Calculations on AuSbF2 (P1) with r2SCAN+rVV10 yield a theoretical band gap of 0.00 eV.

With HSE06, we obtain for GdAlO3 perovskite (Pnma) a theoretical band gap of 6.83 eV. In experiments on it, the optical gap is 7.08 eV (host exciton energy).

With r2SCAN, we obtain for the yttrium magnesium oxide Y2MgO4 (Pbam, #55) a theoretical band gap of 3.22 eV.

Calculations on CsMoO3F (I-42m, #121) with HSE06 with spin-orbit coupling yield a theoretical band gap of 2.87 eV.

Calculations on Sr2CdO2I2 (P2_1/c, #14) with HSE06 yield a theoretical band gap of 4.08 eV.

Calculations on the calcium aluminum oxide CaAlO2 (Pc, #7) with r2SCAN yield a theoretical band gap of 0.00 eV.

Calculations on the platinum copper phosphide PtCu2P2 (P-3m1, #164) with r2SCAN+rVV10 yield a theoretical band gap of 0.00 eV.

Calculations on the nickel chromium vanadium oxide NiCrVO5 (C2/c, #15) with HSE06 yield a theoretical band gap of 2.77 eV.

With r2SCAN+U, we obtain for the nickel tungsten oxide NiW2O6 (Pnnm, #58) a theoretical band gap of 1.49 eV.

Calculations on the yttrium indium nitride YIn2N3 (P3m1, #156) with r2SCAN yield a theoretical band gap of 0.00 eV.

Calculations on CaAl2Te4 (P4/nbm) with r2SCAN+rVV10 yield a theoretical band gap of 1.70 eV.

Calculations on the bismuth gold oxide BiAuO2 (P2_1/m, #11) with HSE06 yield a theoretical band gap of 1.85 eV.

Calculations on Na4Li7Cu3SiTe9 (C222_1, #20) with HSEsol yield a theoretical band gap of 1.86 eV.

Calculations on orthorhombic SrPbO3 (Pnma, #62) with DD-r2SCANH with spin-orbit coupling yield a theoretical band gap of 1.85 eV. Measurements on SrPbO3 (Pnma) find a band gap of 1.76 eV (optical).

Calculations on the tin selenide Sn2Se7 (P-31m, #162) (treated as non-magnetic) with r2SCAN+rVV10 yield a theoretical band gap of 0.98 eV.

With GW (G₀W₀@r2SCAN), we obtain for MgCN2 (I-42d, #122) a theoretical band gap of 5.83 eV.

Calculations on ZnGaSnSb3 (I-4) with r2SCAN+rVV10 yield a theoretical band gap of 0.28 eV.

With r2SCAN, we obtain for YFeScCrN4 (Cmmm, #65) a theoretical band gap of 0.00 eV.

Calculations on the lutetium niobium oxide LuNbO3 (R-3, #148) with r2SCAN yield a theoretical band gap of 0.51 eV.

Calculations on ordered Cd0.5Zn0.5Te (I-42d, #122) with HSE06 yield a theoretical band gap of 1.88 eV.

Calculations on the niobium oxide Nb2O5 (C2/c, #15) with r2SCAN+rVV10 yield a theoretical band gap of 2.65 eV. Experiment gives Nb2O5 (phase not stated) a band gap of 3.4 eV (n-type).

With HSE06, we obtain for CaSmNiFeO6 (Pc, #7) (remark: 4f levels left out) a theoretical band gap of 1.11 eV.

With r2SCAN+rVV10, we obtain for the chromium iron arsenide CrFe3As3 (Cmcm, #63) a theoretical band gap of 0.00 eV.

Calculations on the nickel vanadium telluride NiV6Te6 (P-62m, #189) with HSE06 yield a theoretical band gap of 1.00 eV.